Simulation summary

Crystal	Space group	Case	Functional	Result	experiment
InN4Sc3	Pmmn	(001) surface, 12.7 Å thin film	HSE12	calculated minimum direct band gap 0.994 eV	-
Pb5SSe3Te	Cm	-	HISS	calculated minimum direct band gap 1.033 eV	-
BiO4Y	C2/c	(010) surface, 11.0 Å thin film	hybrid DFT (HSE06)	calculated minimum direct band gap 2.737 eV	-
AsB2P	I-42d	(110) surface, 9.8 Å thin film	HISS	calculated minimum direct band gap 2.389 eV	-
rutile-type O2Si	-	(100) surface, 6.3 Å thin film	HSE06@PBE	calculated minimum direct band gap 6.727 eV	bulk O2Si (P42/mnm): optical gap = 8.75 eV (single crystal, 290 K, optical absorption threshold)
BrClPb	Pnma	(110) surface, 5.9 Å thin film	hybrid DFT (HSE06)	calculated minimum direct band gap 4.438 eV	-
Cu2SSe2Sn	Cmc21	(110) surface, 17.6 Å thin film	HISS	calculated minimum direct band gap 1.200 eV	-
Br2CsF2Rb	I4mm	-	DFT (LDA)	calculated minimum direct band gap 2.323 eV	-
Al2S3	C2/m	(100) surface, 22.3 Å film	HSE12	calculated minimum direct band gap 3.034 eV	bulk Al2S3 (P61): band gap = 4.1 eV
CoH6LiNa2	Fm-3m	(110) surface, 4.9 Å thin film	DFT (r2SCAN)	calculated minimum direct band gap 2.698 eV	-
Ca5O6Sr	C2/m	-	DFT-PBEsol	calculated minimum direct band gap 3.701 eV	-
LaN2OTa	P21/m	(010) surface, 3.9 Å thin film	hybrid DFT (HSE06)	calculated minimum direct band gap 3.853 eV	bulk LaN2OTa (alloy, Imma): band gap = 2.0 eV (optical measurement)
KO2Sc	P63/mmc	(11-20) surface, 8.0 Å thin film	HSE12	calculated minimum direct band gap 3.695 eV	-
BiSbSe3	Pmn21	sheet, 3 layers	HSEsol	calculated minimum direct band gap 1.477 eV; directionally averaged hole effective mass (harmonic mean) 0.619 mₑ	-
InSb2Se	P-1	(100) surface, 8.0 Å thin film	BLYP	calculated minimum direct band gap 0.659 eV	-
Bi2InS4I	C2/m	(010) surface, 5.9 Å film	HISS+SOC	calculated minimum direct band gap 1.606 eV	-